Task: estimate the LDA result for a (0001)-oriented surface of V$_2$TiC$_2$ (space group R-3m).
Answer: surface energy σ 2.88 J/m²

Q: What does r²SCAN give for KH2PO4 (space group Fdd2)?
A: The magnetic moment is 0.00 μ_B/atom.

Task: estimate the r²SCAN result for Mg$_{10}$Bi$_3$YO$_{16}$ (space group P1).
Answer: magnetic moment 0.00 μ_B/atom

Task: estimate the r²SCAN result for half-Heusler titanium cobalt antimonide (space group F-43m).
Answer: shear modulus 85 GPa and Young's modulus (Y) 215 GPa
Measurements on it find a Young's modulus of 196 GPa (half-Heusler, polycrystal, spark plasma sintered, PEM).

Task: estimate the r2SCAN+rVV10 result for a (001)-oriented surface of Ra$_2$PO$_2$N$_2$H (space group P2$_1$2$_1$2$_1$) (remark: about 1.1 eV more on a face of like energy).
Answer: χ (semilocal DFT) -0.89 eV and ionisation energy I at the semilocal level 2.83 eV

Q: What does r2SCAN with the RPA's correction give for a neutral Pd vacancy in Heusler ScPd2In (space group Fm-3m)?
A: The Pd vacancy formation energy with RPA correction is 1.64 eV.

Task: estimate the HSE06 result for CdZn3S4 (space group Pmn21).
Answer: theoretical direct band gap 3.06 eV
When Cd0.25Zn0.75S (alloy, P63mc) is measured, the band gap is 3.2 eV (film, optical absorption).

Q: What does r2SCAN+rVV10, against HSE06's band edges give for Ga on Ge's site in HgZn2Ge3I12 (space group Pm) (remark: relaxed again to a c axis 6% shorter than its try's)?
A: The donor ionisation energy (E$_C$ − E$_D$) is 0.60 eV, the acceptor CTL w.r.t. VBM is 1.09 eV and the distance of the deepest charge transition level from the closer band edge is 0.60 eV.

Task: estimate the r²SCAN result for palladous oxide (space group Fm-3m).
Answer: formation energy -0.17 eV/atom
Experiment gives PdO (P42/mmc) a formation enthalpy of -116 kJ/mol, or -0.599 eV/atom (298 K, Kubaschewski thermochemical tables).

Q: What does r²SCAN give for Hf2WC3 (space group P63/mmc)?
A: The calculated density is 13.78 g/cm^3, the formation energy with respect to competing phases is 13 meV/atom, the cohesive energy is 8.03 eV/atom and the total DOS at the Fermi energy is 0.02 per eV per atom.

Q: What does r²SCAN give for CsSi$_{25}$As$_3$ (space group P3m1)?
A: The cell volume per atom is 21.2 Å3/atom.

Q: What does r²SCAN give for the (001) surface of LaCuGeN (space group P4/nmm) (remark: on (001), with the saddle 0.39 eV below the gas)?
A: The r²SCAN barrier height E$_b$ for dissociative chemisorption of gaseous NH$_3$ is 0.00 eV.

Q: What does r²SCAN give for a (111)-oriented surface of Ta$_3$La$_8$PbO$_{21}$ (space group C2/m) (remark: perhaps lowered by a distortion)?
A: The surface energy σ is 0.96 J/m².

Task: estimate the band alignment (HSE06, as a correction to r2SCAN) result for a (001)-oriented surface of LaScB$_2$O$_6$ (space group P2$_1$) (against: SiC) (remark: about 0.7 eV less on a face of like energy).
Answer: ΔE$_c$ vs cubic SiC (HSE06) 3.05 eV

Q: What does HSE06 give for Al$_2$ZnMgGeTe$_3$ (space group Pc)?
A: The theoretical band gap is 1.53 eV.

Q: What does r²SCAN give for a (01-13)-oriented surface of Os$_2$Re$_6$HfScHo$_2$ (space group P3m1)?
A: The surface energy σ is 2.65 J/m².

Task: estimate the HSE06 result for GaInSbAs (space group Pca2$_1$).
Answer: cell volume per atom 28.4 Å3/atom

Q: What does HSE06 give for Al$_2$NiZn$_2$F$_{14}$ (space group P-3)?
A: The theoretical band gap is 3.31 eV.

Q: What does r²SCAN give for Ta6C5 (space group Cmmm)?
A: The formation energy is -0.64 eV/atom.

Task: estimate the r²SCAN result for Sc$_5$As$_3$Se$_2$ (space group P-3m1).
Answer: incompressibility 89 GPa

Task: estimate the r²SCAN result for Ga$_3$Co$_4$Ni$_4$LiO$_{16}$ (space group C2).
Answer: calculated density 5.90 g/cm^3 and cohesive energy 4.86 eV/atom

Task: estimate the r2SCAN+U result for KMn2F5 (space group Cmmm).
Answer: cell volume per atom 14.5 Å3/atom

Task: estimate the r²SCAN result for ZnRh$_2$Te (space group I4/mmm).
Answer: maximum local magnetic moment 0.34 μB, saturation magnetisation μ_0M_s 0.14 T, abs(P(E$_F$)) 15 % and energy gain of the FM state over the most stable alternative spin configuration 9 meV per magnetic atom

Q: What does r2SCAN+rVV10 give for TlF (space group P4/nmm)?
A: The calculated density is 9.12 g/cm^3 and the cohesive energy is 3.51 eV/atom.
When TlF (Pbcm) is measured, the density is 8.23 g/cm³ (277 K) and the cohesive energy is 582 kJ/mol (heats of formation).

Task: estimate the r2SCAN+rVV10 result for Tl2ZnSiS4 (space group I-4).
Answer: magnetic moment 0.00 μ_B/atom

Q: What does r2SCAN+U+rVV10 give for Ni$_2$GeTc$_2$TeO$_{14}$ (space group P-31c)?
A: The shear modulus is 41 GPa and the Young's modulus (Y) is 101 GPa.

Q: What does HSE06+D3 give for Cs8As2Se9 (space group P-1)?
A: The magnetic moment is 0.00 μ_B/atom.

Q: What does r²SCAN give for Al$_8$Th$_3$La (space group Pmmn) (remark: the magnetic order is undecided)?
A: The maximum local magnetic moment is 0.19 μB, the saturation magnetisation μ_0M_s is 0.01 T and the abs(P(E$_F$)) is 17 %.

Q: What does r²SCAN give for thiospinel Ni2CoS4 (space group Fd-3m)?
A: The shear modulus is 45 GPa and the Young's modulus (Y) is 115 GPa.

Task: estimate the r2SCAN+rVV10 result for (CH4)12(CSe2) (space group C2).
Answer: magnetic moment 0.00 μ_B/atom

Task: estimate the r2SCAN+U result for a (001)-oriented surface of MnMg$_{20}$CuO$_{24}$ (space group P2/m) (on: anion).
Answer: energy of adsorption E$_{ad}$ of H bound to an anion -1.73 eV

Q: What does r²SCAN give for CaBe2Ge2-type TbIr₂Si₂ (remark: 4f moments left out)?
A: The magnetic moment is 0.00 μ_B/atom.